Calculated properties

compound; symmetry; system; theory; remark; result; measured
InC; Fm-3m; neutral B interstitial, 32-atom cell, In-rich; PET-OMAD-S (machine-learned potential); -; formation energy -0.52 eV; -
(110)-oriented Sn2S3Se surface; Imm2; 5.2 Å film; PBE+D3(BJ); doubtful: it includes the strain energy of another functional's geometry; surface energy 0.47 J/m2; -
orthorhombic SnS; Pnma; -; r2SCAN; -; "lattice constant a 11.38 Å; lattice constant b 3.956 Å; lattice constant c 4.549 Å"; a = 4.329 Å (orthorhombic, a, setting, XRD, on the paper's own axes)
IrCoCuAl3; P4mm; Ga substituting for Al (next to 4 Cu and 4 Ir), 1 in 12; LDA; doubtful: it includes the strain energy of another functional's geometry; substitution energy 0.85 eV; -
4H-SnS2; P6_3mc; 2D slab, 1 layer; HSE06; -; calculated smallest direct gap 2.686 eV; bulk SnS2 (P-3m1): smallest direct gap 2.88 eV (optical measurement)
RuWO5; Amm2; fluorine atom occupying an oxygen lattice site (FO) (next to 2 Ru and 1 W), 5% F; PBEsol; -; "lattice constant a 3.732 Å; lattice constant b 3.921 Å; lattice constant c 12.35 Å; mean distance from the doped site to its 3 nearest neighbours 2.140 Å; change in volume per atom 0.832 %"; -
TaTe2; P6_3/mmc; 2D slab, 5 layers; PBE+D3(BJ); -; density of states within about 0.2 eV of the Fermi level 0.795 states/eV per atom; -
Ti4Nb3Al9; P4/mmm; neutral niobium vacancy (VNb) (site 1 of 2), 32-atom cell; PBEsol; doubtful: the average over energy may be far from the value at the Fermi level itself, and can even change the other way; density of states within about 0.4 eV of the Fermi level 0.653 states/eV per atom; -
Mn2VSbTe5; P3m1; 2D slab, 1 layer; PBE+D3(BJ); -; cleavage energy 0.66 J/m2; -
(11-20)-oriented PbAl2HfO6 surface; P-3m1; 7.0 Å film; LDA; -; calculated smallest direct gap 1.780 eV; -
Pd; Fm-3m; neutral vacancy (VPd), 27-atom cell, from the pure elements; MEAM (force field); -; formation energy 1.52 eV; Pd (Fm-3m): vacancy formation energy 1.85 eV (by positron annihilation)
In4BiP3; I4mm; -; PBE; doubtful; density of states within about 0.4 eV of the Fermi level 0.319 states/eV per atom; -
GaAlAs2; P3m1; neutral hydrogen interstitial (H(i)), 36-atom cell; PBEsol; -; calculated gap between filled and empty levels 0.000 eV; -
CoSi2; -; slab cut parallel to the (111) plane, about 9 Å thick; optB88-vdW; -; work function 5.09 eV; -
(10-10)-oriented CoAg surface; R-3m; 4.7 Å film; PBE; -; "mean distance to the nearest neighbour 2.456 Å; distance between the film's outermost nuclei 3.459 Å; shortest distance between two atoms 2.235 Å"; -
Sn3Ge5; Cm; -; SCAN; -; volume 27.4 Å³/atom; -
In3AlAs3Sb; Amm2; -; LDA; -; volume 27.9 Å³/atom; -
(010)-oriented TiNbO4 surface; Cmmm; 6.8 Å film; PBEsol; -; work function 4.19 eV; -
SnSi5; P3m1; bismuth atom occupying a tin lattice site (BiSn), 1 in 4; WC; -; calculated gap between filled and empty levels 0.000 eV; -
TiSiC2; P6_3mc; scandium atom occupying a titanium lattice site (ScTi), 1 in 8; PBEsol; -; "lattice constant a 3.225 Å; lattice constant c 10.40 Å; mean distance from the doped site to its 4 nearest neighbours 2.129 Å; change in volume per atom 1.325 %"; -
(0001)-oriented α-quartz SiO2 surface; P3_221; 9.1 Å film; RPBE; -; calculated band gap 3.86 eV; bulk SiO2 (quartz, P3121): band gap 9.0 eV (approximate)
thortveitite-type In2Ge2O7; C2/m; (110) surface, 15.7 Å film; PBEsol; -; surface energy 0.94 J/m2; -
zinc-blende GaN; F-43m; (110) surface, 6.4 Å film; PBE0@PBE; -; calculated smallest direct gap 3.412 eV; bulk GaN (zincblende, F-43m): band gap 3.23 eV (direct, modulated photoreflectance)
(010)-oriented In3GaN4 surface; Cm; 8.7 Å film; PBE; -; calculated smallest direct gap 0.500 eV; -
Ga5AlN4P2; P3m1; neutral gallium vacancy (VGa) (site 2 of 5), 36-atom cell; PBE; -; density of states within about 0.4 eV of the Fermi level 0.207 states/eV per atom; -
ZrSnS4; P2/m; -; r²SCAN+rVV10; without LO-TO splitting; highest zone-center phonon 336 cm-1; -
HfSnTe3S; Pm; 2D slab, 2 layers; LDA; doubtful; density of states within about 0.2 eV of the Fermi level 0.264 states/eV per atom; -
TaMoSe4; P-6m2; indium atom occupying a molybdenum lattice site (InMo), 1 in 4; rev-vdW-DF2; -; substitution energy 3.92 eV; -
Al5InP3As3; P1; -; PW91; -; calculated band gap 1.48 eV; -
GeSi7; Cm; -; PET-OMat-S (machine-learned potential); -; volume 20.8 Å³/atom; -
Pt3In7; Im-3m; neutral indium vacancy (VIn) (7-fold site), 40-atom cell, In-rich; MS2; doubtful: it includes the strain energy of another functional's geometry; formation energy 1.89 eV; -
(001)-oriented CsI3 surface; Pnma; 5.0 Å film; PBE; doubtful: it includes the strain energy of another functional's geometry; surface energy 0.05 J/m2; -